First-principles data

At the r²SCAN+SOC level, the (110) surface of MgY2Ag (space group P4/mmm) (5.2 Å film) shows a DOS within ~0.2 eV of E_F of 1.216 states/eV per atom.

According to rSCAN, a Bi2Sb2Te3(11-20) slab (space group R-3m) (8.7 Å thick) has an electron affinity χ of 4.23 eV.

At the DFT-r2SCAN level, an As atom occupying a Sn lattice site (site 2 of 2) in Si3Sn (space group P3m1) (substituted fraction x = 1/8) shows a ΔE_sub of 0.08 eV.

At the mBEEF level, a neutral P-on-Sb antisite in AlGa3P3Sb (space group Pmm2) (supercell size: 32 atoms, reference: pure elements) (remark: doubtful: it includes the strain energy of another functional's geometry) shows an E_form of -0.75 eV.

According to DFT-r2SCAN, C3Ge5 (space group I-42m) has an electron band mass of 0.15 m_0.

At the DFT-r2SCAN level, AgAuMn (space group I4mm) shows a net magnetization of 1.38 μB per atom.

According to DFT-HSE06, a Cr atom occupying a Pt lattice site in A15 Nb3Pt (substituted fraction x = 1/8) (remark: doubtful: it includes the strain energy of another functional's geometry) has a ΔE_sub of 2.45 eV.

At the DFT-PBEsol level, a Se atom occupying an O lattice site (3-fold site) in HfNb3O6 (space group R-3) (substituted fraction x = 1/24) shows a computed maximum gap around the Fermi energy of 0.837 eV and a computed occupied-unoccupied gap of 0.837 eV.

At the DFT-PBEsol level, the neutral C interstitial in B2Co5Ti3 (space group P4/mbm) (supercell of 40 atoms) shows a DOS within ~0.4 eV of E_F of 0.620 states/eV per atom.

At the DFT-PBEsol level, Fe substituting for Ni in NiAgCu2 (space group P4/mmm) (1 in 8) shows a DOS within ~0.4 eV of E_F of 0.656 states/eV per atom, a spin polarization ratio near the Fermi energy of -20.82 %, a net spin magnetisation per cell of 3.785 Bohr magnetons and a maximum local spin moment of 2.876 Bohr magnetons.

According to DFT-r2SCAN, Ag5STe2 (space group C2/c) has an enthalpy of formation of -0.03 eV/atom.

At the DFT-r2SCAN level, a (100) film of RhRu5 (approximately 12 Å in thickness, {10-11}-oriented in the parent hexagonal frame, nickel in place of the outermost ruthenium) shows a DOS within ~0.2 eV of E_F of 1.142 states/eV per atom.

At the DFT-PBEsol level, an Au atom occupying a Pt lattice site in H5PtRb3 (space group P4/mbm) (substituted fraction x = 1/4) shows a ΔE_sub of 2.06 eV.

According to DFT-PBEsol, a neutral Al-on-Ga antisite in Al2As7Ga2In3 (space group I-4m2) (supercell size: 28 atoms, reference: pure elements) has an E_form of -0.26 eV.

At the optB86b-vdW level, a Cu2V3(001) slab (space group I4/mmm) (20.6 Å thick) (remark: doubtful: it includes the strain energy of another functional's geometry) shows a surface energy per unit area of 2.24 J m-2.

At the optPBE-vdW level, a (001) film of Ag2Au5Pd2 (approximately 8 Å thick, indexed in the ordered unit cell, with Zn on the outermost Au sites) shows a vacuum work function of 4.32 eV.

At the HSE12 level, Pb5SSeTe3 (space group Imm2) shows a computed bandgap energy of 0.94 eV.

According to MS-B86bl, a neutral native O interstitial in O2ScY (space group R-3m) (supercell of 28 atoms) (remark: doubtful) has a net spin magnetisation per cell of 0.106 Bohr magnetons and a maximum local spin moment of 0.018 Bohr magnetons.

At the DFT (LDA) level, the (010) surface of Na5InO4 (space group Pmmn) (15.2 Å film) shows an E_vac − E_VBM of 3.96 eV.

At the vdW-DF3-opt2 level, FeSiTi (space group Pnma) shows a cell volume per atom of 12.9 Å³ per atom. In the lab, FeSiTi (Ima2) shows a volume of 13.23 Å³/atom (diffraction).

According to DFT-PBEsol, AgBaGaZn2 (space group C2) has a cell volume per atom of 21.8 Å³ per atom.

According to r²SCAN+rVV10, a sheet of PbB2O3F2 (space group P31m) (1 layer) (remark: doubtful) has an E_vac − E_VBM of 11.30 eV.

According to DFT-r2SCAN, the (101) surface of Zr4GaSi (space group P4/mcc) (8.3 Å film) has an average nearest-neighbor distance of 2.760 Å, a vertical distance between the film's topmost and bottommost nuclei of 6.758 Å and a shortest interatomic distance of 2.647 Å.

At the DFT-r2SCAN level, CaIn6Sn (space group P4/mmm) (remark: doubtful) shows a DOS within ~0.4 eV of E_F of 0.413 states/eV per atom.